Computed values

formula; space group; functional; result; experiment
tetragonal Ag1 Cu1 F3; I4/mcm; r2SCAN; "volumetric mass density 6.07 g/cm3; decomposition energy ΔEd (compound minus competing phases) 31 meV/atom; energy of cohesion 3.43 eV atom⁻¹"; -
tetragonal Na1 Sb4 Tl1 Zn4; I4; r2SCAN; cell volume per atom 25.8 Å³ per atom; -
monoclinic Cl6 Cu1 Fe1 K2; P21; r2SCAN+rVV10; formation enthalpy -1.54 eV atom⁻¹; -
monoclinic Al7 Ce2 Cu8 Li2; C2/m; PBE; "volumetric mass density 5.54 g/cm3; decomposition energy ΔEd (compound minus competing phases) 18 meV/atom; energy of cohesion 3.69 eV atom⁻¹; D(EF) 0.79 per eV per atom"; -
BaAg2C3S2; P-3m1; r2SCAN+rVV10; "volumetric mass density 5.17 g/cm3; decomposition energy ΔEd (compound minus competing phases) 53 meV/atom; energy of cohesion 5.34 eV atom⁻¹; D(EF) 0.00 per eV per atom"; -
monoclinic sodium hexachlorotitanate(III); P21/c; r2SCAN+U; cell volume per atom 23.0 Å³ per atom; -
tetragonal Be1 Ca2 La2 N4; I4/mmm; r2SCAN; formation enthalpy -1.29 eV atom⁻¹; -
rhombohedral Mn2 O6 Re1 Ti1; R3; r2SCAN+U; formation enthalpy -2.28 eV atom⁻¹; -
cubic Al1 Cl6 Cs2 Li1; Fm-3m; r2SCAN+rVV10; "volumetric mass density 3.41 g/cm3; decomposition energy ΔEd (compound minus competing phases) 29 meV/atom; energy of cohesion 3.65 eV atom⁻¹"; -
hexagonal Al3 Cu1 Ni2 Sc3; P-62m; r2SCAN; "volumetric mass density 4.59 g/cm3; energy of cohesion 4.59 eV atom⁻¹; D(EF) 0.58 per eV per atom"; -
CuNi3O4; Cmmm; r2SCAN; "largest site-resolved magnetic moment 1.58 Bohr magnetons; magnetization 0.16 T; lowest energy among non-FM spin configurations, referenced to FM -77 meV per magnetic atom"; -
LiCaC2N; P1; PBEsol; magnetization M 0.00 μ_B/atom; -
double perovskite Sr2CaUO6; -; r2SCAN; formation enthalpy -3.39 eV atom⁻¹; -
Ni3Sn4; C2/m; PBE; cell volume per atom 18.3 Å³ per atom; volume = 17.86 Å³/atom (diffraction)
orthorhombic Ba1 Cu2 S4 Si1; I222; HSE06; calculated smallest valence-to-conduction band separation at the same k-point 2.08 eV; -
orthorhombic zinc monoarsenide; -; r2SCAN; "volumetric mass density 6.00 g/cm3; decomposition energy ΔEd (compound minus competing phases) 23 meV/atom; energy of cohesion 2.37 eV atom⁻¹"; -
monoclinic dibarium ferrite; C2; r2SCAN; "largest site-resolved magnetic moment 3.43 Bohr magnetons; magnetization 0.00 T; lowest energy among non-FM spin configurations, referenced to FM -331 meV per magnetic atom"; BaFeO2.5 (monoclinic vacancy-ordered perovskite, P21/c): ordered moment = 3.8 μB (for Fe, 300 K, neutron powder diffraction)
Na2Pb2S3; R-3m; r2SCAN+rVV10; calculated Eg 0.00 eV; -
CsHgI3; P21/c; r2SCAN+rVV10; magnetization M 0.00 μ_B/atom; -
orthorhombic Al1 Cu1 Ta1; Cmcm; PBE; calculated Eg 0.00 eV; -
CaSnO2F2; P21/c; r2SCAN+rVV10; magnetization M 0.00 μ_B/atom; -
cubic yttrium oxide hydroxide; P213; PBE; magnetization M 0.00 μ_B/atom; -
monoclinic F4 Na1 W1; P2/c; r2SCAN+U; formation enthalpy -2.67 eV atom⁻¹; -
tetragonal Mg2 Ni1 Pt1; I4/mmm; r2SCAN; "volumetric mass density 8.59 g/cm3; decomposition energy ΔEd (compound minus competing phases) 34 meV/atom; energy of cohesion 3.97 eV atom⁻¹; D(EF) 0.24 per eV per atom"; -